Calculated properties

| Formula | Space group | System | Functional | Remark | Volume per atom [A^3/atom] | experimental value |
|---|---|---|---|---|---|---|
| hafnium niobium oxide Hf3NbO8 | P-4m2, tetragonal | biaxially strained by -1.6% in the (110) plane | GGA-PBE | - | 10.8 | - |
| gallium scandium aluminum oxide Ga2ScAlO6 | R3, rhombohedral | R3 site ordering, fraction of unlike pairs = 12% | SevenNet-0 (machine-learned potential) | - | 10.2 | - |
| Li6SiWO8 | Pm, monoclinic | - | GGA-PBE | - | 10.9 | - |
| indium phosphide InP | I4/mcm, tetragonal | - | WC | - | 20.7 | InP (F-43m): volume 25.27 Å³/atom (diffraction) |
| KPO3 | R3m, rhombohedral | under an applied pressure of 2 GPa | MACE-MPA-0 (machine-learned potential) | - | 17.4 | KPO3 (Pnma) at ambient pressure: volume 17.11 Å³/atom (diffraction) |
| WTeO6 | P4/mmm, tetragonal | - | GGA-PBEsol | - | 13.6 | - |
| CdV2SnO6 | R3 | - | PET-OMat-S (machine-learned potential) | - | 12.9 | - |
| B2 FeCo | Pm-3m, cubic | - | SCAN | - | 11.2 | volume 11.66 Å³/atom (diffraction) |
| barium lead tin oxide Ba2PbSnO6 | P4/mmm, tetragonal | - | MACE-MPA-0 (machine-learned potential) | - | 15.6 | - |
| Ru2Co3Au3 intermetallic | P4mm, tetragonal | - | GGA-PBEsol | - | 13.8 | - |
| lutetium manganese sulfide Lu2MnS4 | Fd-3m, cubic | uniaxially strained by +1.5% along [110] | GGA-PBEsol | - | 22.3 | unstrained Lu2MnS4 (Fd-3m): volume 23.26 Å³/atom (diffraction) |
| Cu2CoPtAl4 | Cmmm | - | MACE-MPA-0 (machine-learned potential) | doubtful: it relaxed to a cell whose proportions differ from the given one's by over 8% | 13.1 | - |
| sodium bismuth tin oxide NaBiSn2O6 | P4mm, tetragonal | under an applied pressure of 3 GPa | MACE-MPA-0 (machine-learned potential) | - | 13.7 | - |
| strontium palladium oxide Sr2PdO3 | Immm, orthorhombic | - | WC | - | 14.8 | volume 15.10 Å³/atom (diffraction) |
| CdSiAs2 | P3m1 | at 2 GPa | LDA | - | 23.0 | - |
| inverse perovskite Sc3InN | - | - | MACE-MPA-0 (machine-learned potential) | - | 17.9 | volume 17.60 Å³/atom (diffraction) |
| Hg2AsF | R3m, rhombohedral | - | LDA | - | 19.5 | - |
| HgZnSeTe | R3m, rhombohedral | - | Stillinger-Weber (force field) | - | 27.7 | - |
| K2NaAsCl6 | Fm-3m, cubic | - | r²SCAN+D3(BJ) | - | 26.6 | - |
| rubidium niobium oxide Rb3NbO8 | I-42m, tetragonal | - | MACE-MPA-0 (machine-learned potential) | - | 17.7 | - |
| InGa2AlAs4 | Cm | - | MACE-MPA-0 (machine-learned potential) | - | 25.2 | - |
| NaVAs2O7 | C2 | - | PBE+U | - | 12.9 | - |
| NbMoTiVSi4 | Pmm2 | - | PET-MAD-S 1.6 (machine-learned potential) | doubtful: it relaxed to a cell whose proportions differ from the given one's by over 8% | 14.6 | - |
| MgSiN2 | P3m1 | - | PET-OMAD-S (machine-learned potential) | - | 10.9 | - |
| Pt3PdGeSi3 | Pm | +1% biaxial strain in the (010) plane | GGA-PBEsol | - | 15.3 | - |
| cerium ruthenium silicide CeRu2Si2 | I4/mmm, tetragonal | biaxially strained by -1% in the (001) plane | GGA-PBEsol | - | 16.4 | unstrained CeRu2Si2 (I4/mmm): volume 17.15 Å³/atom (diffraction) |
| Ba2S3 | I41md | +3% uniaxial strain along [001] | GGA-PBEsol | - | 27.7 | - |
| wurtzite AlSb | P63mc | - | PET-MAD-S 1.6+D3(BJ) (machine-learned potential) | - | 29.1 | AlSb (F-43m): volume 28.86 Å³/atom (diffraction) |
| tungsten aluminum nitride WAl3N4 | P2/m, monoclinic | - | GGA-PBE | - | 9.2 | - |
| Y8O8STe3 | P4/mmm, tetragonal | - | GGA-PBEsol | - | 18.1 | - |
| Cs-I | - | - | GGA-PBEsol | - | 108.4 | volume 111.66 Å³/atom (78 K, diffraction) |
| Mo4S5Se3 | Cm, monoclinic | biaxially strained by -3.6% in the (100) plane | vdW-DF2 | - | 20.5 | - |